Measurements on unstrained HgSe (F-43m) find a highest zone-centre phonon of 133 cm⁻¹ (90 K, Raman scattering). PBEsol predicts that cinnabar-type HgSe (space group P3121) (+4.5% biaxial strain in the (10-10) plane, other dimensions held) (remark: without LO-TO splitting) has an ω_max(Γ) of 217 1/cm.

LDA gives Y2RuMnO6 (space group Fm-3m) (remark: without LO-TO splitting) an ω_max(Γ) of 830 1/cm.

In the lab, unstrained HfS2 (1T, P-3m1) shows a highest zone-centre phonon of 337.4 cm⁻¹ (single crystal, 300 K, Raman scattering). PBE+D3(BJ) gives 1T-HfS2 (space group P-3m1) (-0.5% biaxial strain in the (0001) plane) (remark: without LO-TO splitting) an ω_max(Γ) of 337 1/cm.

PBEsol gives ordered Cd0.2Mg0.8O (space group I-4m2) (remark: without LO-TO splitting) an ω_max(Γ) of 638 1/cm.